First-principles data

According to DFT (PBE), AlAg$_{3}$ (I4/mmm) has a calculated band gap of 0.00 eV.
At the r2SCAN meta-GGA level, Al2O3 (Pna21) (+1% biaxial strain in the (001) plane) shows a longest distance from O to its first shell of neighbours of 2.238 Å and a strain normal to the (001) plane of -0.693 %.
According to HSE06 hybrid DFT, BiO2 (P42/mnm) has a calculated band gap of 0.00 eV. In the lab, BiO2 (monoclinic, C2/c) shows an optical gap of 2.0 eV (powder, UV-Vis diffuse reflectance).
At the PET-OMat-S (machine-learned potential) level, rock-salt LaN (+1.5% shear, axes [110] and [001]) shows an energy relative to the unstrained cell of 0.899 meV/atom and a shear stress of 1.015 GPa.
According to DFT (PBEsol), In$_{2}$Mn$_{3}$Re$_{3}$C$_{2}$ (P$\bar{4}$m2) ((001) plane strained biaxially by -3%) (remark: not the ground state) has a volume of 12.4 Å³/atom.
According to PBEsol+D3(BJ), ordered Ga$_{0.5}$Al$_{0.5}$As (P$\bar{3}$m1) has a density of states within about 0.2 eV of the Fermi level of 0.373 states/eV per atom and a mean Fermi velocity of 7.136 10⁵ m/s.
According to PBE+D3(BJ), ReMoSe$_{4}$ (P$\bar{6}$m2) (P = 1.5 GPa) has a volume of 18.8 Å³/atom.
At the r2SCAN+D3(BJ) level, ZnSn$_{2}$O$_{3}$ (P4/nmm) (P = 2 GPa) shows a volume of 16.1 Å³/atom.
At the PBE+D3(BJ) level, CrF$_{2}$ (P2$_{1}$/c) ((100) plane strained biaxially by +2.4%) shows a volume of 13.4 Å³/atom. When unstrained CrF2 (P21/c) is measured, the volume is 12.96 Å³/atom (diffraction).
At the r2SCAN meta-GGA level, MnVN (I$\bar{4}$m2) (remark: doubtful: it includes the strain energy of another functional's geometry) shows a formation energy of -0.72 eV/atom.
According to PET-OMat-S (machine-learned potential), AlNiLa (P$\bar{6}$2m) has a volume of 20.3 Å³/atom.
According to DFT (PBE), K2LiFeH6 (P4/mmm) has a magnetic moment of 0.24 μB/atom.